Calculated properties

Mg2AsCl (R3m), (0001) in-plane biaxial strain of -1.5% | PET-OMat-S+D3(BJ) (machine-learned potential) | volume: 25.1 Å³/atom
ordered WGe0.5Si1.5 (Amm2) | DFT (PBEsol) | lattice constant a: 4.569 Å | lattice constant b: 4.569 Å | lattice constant c: 7.910 Å | density: 10.55 g/cm³ | mean distance to the nearest neighbour: 2.609 Å | shortest distance from Si to its first shell of neighbours: 2.588 Å
NbCuO3 (R-3c), uniaxial strain ∥ [1-100]: -1.2% | DFT-LDA | volume: 10.6 Å³/atom; vs measured: unstrained NbCuO3 (C2/m): volume 13.54 Å³/atom (diffraction)
Hf2ThO6 (P-31m) | r2SCAN meta-GGA | density: 8.958 g/cm³ | mean distance to the nearest neighbour: 2.115 Å | lattice constant a: 5.442 Å | lattice constant c: 4.950 Å | mean distance from the Hf site to its 6 nearest neighbours: 2.085 Å
RhCuP (P-62m) | SevenNet-l3i5 (machine-learned potential) | volume: 12.7 Å³/atom
ordered In0.8Al0.2P (R3m), uniaxial strain ∥ [0001]: +2% | r2SCAN+rVV10 | hole mass (harmonic mean over directions): 0.219 m_e
PtSnO2 (R-3m) | PET-MAD-S 1.6 (machine-learned potential) (remark: without LO-TO splitting) | highest zone-center phonon frequency: 483 cm-1
Si3C5 (P-43m) | DFT (PBEsol) | volume: 9.2 Å³/atom
Ti2CaBaO6 (Fm-3m), (111) in-plane biaxial strain of -1.5% | DFT (PBEsol) | calculated smallest direct gap: 1.815 eV
ordered Ge0.75Si0.25 (R3m) | PET-MAD-S 1.6 (machine-learned potential) | formation energy: 0.00 eV/atom
NiPdLaGe2 (P4/nmm) | DFT (PBE) | lattice constant a: 4.294 Å | lattice constant c: 10.16 Å
CrLa2O6 (I-42m) | PBEsol+U | calculated band gap: 2.54 eV; vs measured: CrLa2O6 (C2/c): band gap 2.39 eV (powder, diffuse reflectance absorption edge)